compound  symmetry  case  method  remark  result  experiment
Nb₂MoSi₆  C222  -  r2SCAN  -  density of states within about 0.4 eV of the Fermi level 0.293 states/eV per atom  -
CaMg₄Hf  P6̄m2  Y_Ca defect, Y doping level: 16.7%  TPSS  -  density of states within about 0.4 eV of the Fermi level 0.988 states/eV per atom  -
PtPd₂NiSi₂  P4̄m2  -  BLYP  -  density of states within about 0.4 eV of the Fermi level 0.421 states/eV per atom  -
Co₄SiV  Pmc2₁  -  PBEsol  -  density of states within about 0.4 eV of the Fermi level 0.903 states/eV per atom; spin polarisation near the Fermi level -11.04 %; largest spin moment on one atom 0.429 μB  -
Ta₂VC₃  I4/mmm  -  PBE  -  density of states within about 0.4 eV of the Fermi level 0.416 states/eV per atom  -
TiTaSi₄  C2  -  rev-vdW-DF2  -  density of states within about 0.4 eV of the Fermi level 0.417 states/eV per atom  -
LuFeGaO4  R3m  neutral Ga-on-Lu antisite, 28-atom cell  PBEsol  -  density of states within about 0.4 eV of the Fermi level 0.399 states/eV per atom; spin polarisation near the Fermi level -93.84 %; net spin moment of the cell 16.32 μB; largest spin moment on one atom 3.632 μB  -
NbWMo₂S₈  P1  Va_S⁰ defect (site 6 of 8), 24-atom host supercell  PBE+rVV10L  -  density of states within about 0.4 eV of the Fermi level 0.247 states/eV per atom  -
C15 Laves phase TaV₂  -  Nᵢ⁰ defect, 24-atom host supercell  BLYP  doubtful  density of states within about 0.4 eV of the Fermi level 0.779 states/eV per atom  -
Ru₂IrAg  Pmmm  -  PBEsol  -  density of states within about 0.4 eV of the Fermi level 1.205 states/eV per atom  -
CuIn₂Te₄  I4̄  -  PBE  doubtful  density of states within about 0.4 eV of the Fermi level 0.445 states/eV per atom  -
Sn7Si5  P3m1  Al substituting for Sn (site 6 of 7), 14.3% Al  PBEsol  -  density of states within about 0.4 eV of the Fermi level 0.221 states/eV per atom  -
TiMoS₂Se₂  P3m1  -  LDA  -  density of states within about 0.4 eV of the Fermi level 0.288 states/eV per atom  -
CoNi₂Si₆  Immm  Va_Ni⁰ defect, 36-atom host supercell  PBEsol  -  density of states within about 0.4 eV of the Fermi level 0.214 states/eV per atom  -
SrAl₄  I4/mmm  Zn_Al defect (4-fold site), site fraction 1/20  PBE  -  density of states within about 0.4 eV of the Fermi level 0.275 states/eV per atom  -
MnCo₃  Pm3̄m  -  SCAN  -  density of states within about 0.4 eV of the Fermi level 0.856 states/eV per atom; spin polarisation near the Fermi level -15.63 %; largest spin moment on one atom 3.009 μB  Co0.75Mn0.25 (alloy, Fm-3m): ordered moment = 0.6 μB (for Co, average moment)